Simulation summary

Calculations on VTi3Si4 (space group Pmmm) with PET-OMat-S (machine-learned potential) yield a volume of 14 Å³ per atom.
Calculations on HfTiNbN3 (space group P-3m1) ([0001] axis strained uniaxially by -3%) with DFT-PBEsol yield a volume of 10 Å³ per atom.
With PET-OMat-S (machine-learned potential), we obtain for Ba2CuTeSe6 (space group I4/m) (at 0.5 GPa) a volume of 29 Å³ per atom.
When Zr3Al (Pm-3m) is measured, the volume is 21.18 Å³/atom (diffraction). Calculations on Zr3Al (space group P6_3/mmc) with DFT-r2SCAN yield a volume of 21 Å³ per atom.
With GFN1-xTB (tight binding), we obtain for GeSi5N8 (space group Pm) ([100] axis strained uniaxially by +2%) a volume of 12 Å³ per atom.
Calculations on CdZnSSe (space group P3m1) with DFT-PBE yield a volume of 25 Å³ per atom.
With PET-OMat-S (machine-learned potential), we obtain for CaCo2CO (space group Fmmm) (remark: doubtful: it relaxed to a cell whose proportions differ from the given one's by over 8%) a volume of 14 Å³ per atom.
In the lab, Cu (Fm-3m) shows a volume of 11.79 Å³/atom (293 K, diffraction). Calculations on Cu with DFT-PBE yield a volume of 12 Å³ per atom.
Calculations on GaAlNSb (space group Pmm2) with DFT-PBEsol yield a volume of 18 Å³ per atom.
With DFT-PBE, we obtain for LiBiO3 (space group R3c) a volume of 12 Å³ per atom.
With DFT-PBEsol, we obtain for Ga2PAs (space group R-3m) a volume of 18 Å³ per atom.
Calculations on ZrTaCSi (space group R3m) (at 16 GPa) with DFT-r2SCAN yield a volume of 14 Å³ per atom.
With GFN1-xTB (tight binding), we obtain for SnGe2 (space group P-6m2) ((0001) plane strained biaxially by +2%) a volume of 28 Å³ per atom.
Experiment gives ZnS (10-layer polytype, P63mc) a volume of 19.76 Å³/atom (diffraction). Calculations on 6H-ZnS (space group P6_3mc) (input structure: variant 2 in space group P63mc) with DFT-PBEsol yield a volume of 19 Å³ per atom.
Experiment gives LaAs (Fm-3m) a volume of 28.72 Å³/atom (diffraction). Calculations on rock-salt LaAs (space group Fm-3m) with DFT-r2SCAN yield a volume of 30 Å³ per atom.
With SevenNet-l3i5 (machine-learned potential), we obtain for GaScN2 (space group Pmc2_1) a volume of 13 Å³ per atom.
Calculations on HfTi3O8 (space group Cm) ((100) plane strained biaxially by +2%) with DFT-PBEsol yield a volume of 13 Å³ per atom.
Calculations on GeSi3 (space group P2/m) with GFN1-xTB (tight binding) yield a volume of 23 Å³ per atom.
With PET-MAD-S 1.6 (machine-learned potential), we obtain for Sn2Pb3Si3 (space group R3m) (+2% biaxial strain in the (0001) plane) a volume of 32 Å³ per atom.
In experiments on SnO (P4/nmm), the volume is 18.13 Å³/atom (296 K, diffraction). With SCAN, we obtain for SnO (space group F-43m) a volume of 20 Å³ per atom.
Calculations on WMo3Se3S3Te2 (space group Pm) with PBE+D3(BJ) yield a volume of 20 Å³ per atom.
With MACE-MPA-0 (machine-learned potential), we obtain for Ge2SnSiO8 (space group P1) ((001) plane strained biaxially by -2.25%) a volume of 17 Å³ per atom.
Measurements on unstrained Ba3SrTa2O9 (P63/mmc) find a volume of 16.34 Å³/atom (diffraction). With DFT-PBEsol, we obtain for Ba3SrTa2O9 (space group P-3m1) ((11-20) plane strained biaxially by -1%) a volume of 15 Å³ per atom.
Experiment gives unstrained MgTiO3 (R-3) a volume of 10.25 Å³/atom (diffraction). Calculations on MgTiO3 (space group C2/m) ((001) plane strained biaxially by +1%) with DFT-r2SCAN yield a volume of 11 Å³ per atom.
Calculations on Pt3NiAl4 (space group R3) with DFT-PBEsol yield a volume of 14 Å³ per atom.
With SCAN, we obtain for AuPt (space group P4/mmm) a volume of 16 Å³ per atom.
Experiment gives AlH3 (Pnnm) a volume of 9.52 Å³/atom (293 K, diffraction). Calculations on AlH3 (space group R-3c) with revPBE yield a volume of 9 Å³ per atom.
Calculations on Sr2HfTiO6 (space group P4/mmm) with DFT-r2SCAN yield a volume of 13 Å³ per atom.
Calculations on TaVS5 (space group Pm) with PET-MAD-S 1.6 (machine-learned potential) yield a volume of 21 Å³ per atom.
With DFT-PBEsol, we obtain for NbTiV2Si4 (space group Pmmm) ((010) plane strained biaxially by +1%) a volume of 14 Å³ per atom.
With rigid-ion Morse (force field), we obtain for SnGeSi2O8 (space group Cmmm) a volume of 9 Å³ per atom.
Calculations on TlNaLi2Cl6 (space group Pmm2) (at 4.5 GPa) with vdW-DF2 yield a volume of 22 Å³ per atom.